Computed values

We ran SevenNet-0+D3(BJ) (machine-learned potential) on zinc metaphosphate (C2/c, No. 15) and found that its mean atomic volume is 11.5 A^3/atom. In the lab, it shows a volume of 11.31 Å³/atom (diffraction).
When fluorite-type cobalt disilicide (under biaxial strain of -0.5% in the (111) plane) is calculated with GFN1-xTB (tight binding) (remark: without LO-TO splitting), the highest optical phonon frequency at Γ is 341 cm^-1.
When Ba3ZrTi2Se9 (P4mm, No. 99) is calculated with SevenNet-l3i5 (machine-learned potential), the mean atomic volume is 27.7 A^3/atom.
When K2PtC2 (P-3m1, No. 164) is calculated with PBE, the computed direct band gap is 0.955 eV.
When wurtzite zinc oxide (P63mc, No. 186) is calculated with PBEsol+D3(BJ), the lowest optical-branch frequency at the BZ center (negative for an imaginary mode) is 85.32 cm^-1.
We ran rev-vdW-DF2 on indium(I) bromide (Cmcm, No. 63) (uniaxial strain ε = -1% along [100]) and found that its strain energy is 0.145 meV/atom and its uniaxial stress (tension positive) is -0.137 GPa.
When cubic ZrO2 (Fm-3m) (at 9 GPa) is calculated with PBEsol, the lattice parameter a is 5.012 Å, the ρ is 6.502 g/cm^3, the ⟨dNN⟩ is 2.170 Å, the shortest center-to-vertex distance in the Zr coordination polyhedron is 2.170 Å, the distance from Zr to its farthest first-shell neighbor is 2.170 Å and the volumetric change is -3.245 %. When ZrO2 (cubic, Fm-3m) at ambient pressure is measured, the density is 5.9 g/cm³ (stabilised with CaO). When ZrO2 (fluorite, Fm-3m) at ambient pressure is measured, a = 5.08 Å.
When InGa3Sb4 (R3m) (at 2 GPa) is calculated with PET-OMat-S (machine-learned potential), the mean atomic volume is 30.3 A^3/atom.
We ran rev-vdW-DF2 on ordered W0.5Mo0.5Se2 (Cc, No. 9) and found that its formation energy from the elements is -0.62 eV/atom.
We ran PBE on Sc2MnSiN4 (P-6m2) and found that its mean atomic volume is 11.8 A^3/atom.
When Ti2NbHfSi4 (Pmmm) is calculated with TPSS (remark: doubtful: the average over energy may be far from the value at the Fermi level itself, and can even change the other way), the N(E) within ~0.2 eV of EF is 0.569 states/eV per atom.
When BaSr2P2O8 (R-3m, No. 166) ((0001)-plane biaxial strain: +4.5%, cell clamped out of plane) is calculated with PBE, the me* is 0.42 m_e.
When BaSiSb2 (P3m1, No. 156) is calculated with PBEsol, the formation energy from the elements is 0.05 eV/atom.
We ran RPBE on ZrV3Si4 (Pm, No. 6) and found that its mean atomic volume is 14.7 A^3/atom.
When MoP (P-6m2) (-1.2% biaxial strain in the (0001) plane) is calculated with optB88-vdW, the N(E) within ~0.2 eV of EF is 0.387 states/eV per atom, the mean Fermi velocity ⟨vF⟩ is 6.190 10⁵ m/s and the ⟨σ∥⟩ (tension positive) is -4.437 GPa.
We ran PET-OMat-S (machine-learned potential) on TiW (R-3m, No. 166) and found that its ΔE relative to R3 is 222.2 meV/atom.
We ran LDA on cadmium sulfide (P63mc, No. 186) (pressurized to 1 GPa) and found that its computed direct band gap is 1.221 eV. When CdS (zincblende, F-43m) at ambient pressure is measured, the band gap is 2.4 eV (300 K, direct).
When ZrTaW2Mo4 (R-3m, No. 166) is calculated with PBE (remark: doubtful: it includes the strain energy of another functional's geometry), the formation energy from the elements is -0.06 eV/atom.
We ran PBE on Zr2NiZnAl2 (C2/m) (-3% biaxial strain in the (001) plane, other dimensions held) and found that its N(E) within ~0.2 eV of EF is 0.664 states/eV per atom, its strain energy is 27.87 meV/atom and its ⟨σ∥⟩ (tension positive) is -9.530 GPa.
When an isolated sheet of TiSSe (cell parameters taken from SnSSe) is calculated with MS2, the computed energy band gap is 0.69 eV.
When NbZrSi2O8 (I-4m2) (+1.2% uniaxial strain along [001]) is calculated with PBE, the N(E) within ~0.4 eV of EF is 0.247 states/eV per atom.
We ran vdW-DF-C09 on Mg2SnGeO6 (R3) (+1.6% uniaxial strain along [1-100], other dimensions held) and found that its me* is 0.29 m_e.
When carbon dioxide (P3221, No. 154) is calculated with GLLB-SC, the computed energy band gap is 10.06 eV.
We ran LDA on wurtzite mercury telluride (P63mc, No. 186) (under biaxial strain of +1.5% in the (11-20) plane) and found that its out-of-plane strain normal to (11-20) is -1.535 %.
We ran PET-MAD-S 1.6 (machine-learned potential) on Ge2Si (P3m1) (+0.75% uniaxial strain along [11-20]) and found that its mean atomic volume is 22.0 A^3/atom.
When Cs2CdPbBr6 (Fm-3m, No. 225) ((001)-plane biaxial strain: +2%, cell clamped out of plane) is calculated with LAK, the hole effective mass mh* harmonically averaged over directions is 0.558 m_e.
When Ba2BiVO6 (I4/m, No. 87) is calculated with PBE, the mean atomic volume is 15.3 A^3/atom.
When TiB (Pnma) (+3% biaxial strain in the (100) plane, other dimensions held) is calculated with PBE, the ⟨dNN⟩ is 2.116 Å, the shortest center-to-vertex distance in the Ti coordination polyhedron is 2.387 Å and the distance from Ti to its farthest first-shell neighbor is 2.653 Å.
When Zn4Te3S (P-43m) (-2.4% biaxial strain in the (001) plane, other dimensions held) is calculated with rSCAN, the computed energy band gap is 1.51 eV.
We ran PBEsol on GaInO3 (R32) (-1.5% uniaxial strain along [0001]) and found that its me* is 0.18 m_e.
We ran r2SCAN on cesium hexachlorobismuthate(III) (Fm-3m, No. 225) and found that its mean atomic volume is 41.7 A^3/atom. When Cs3BiCl6 (C2/c) is measured, the volume is 36.04 Å³/atom (diffraction).
We ran PBEsol on InBNP (P3m1, No. 156) and found that its lowest optical-branch frequency at the BZ center (negative for an imaginary mode) is 126.5 cm^-1.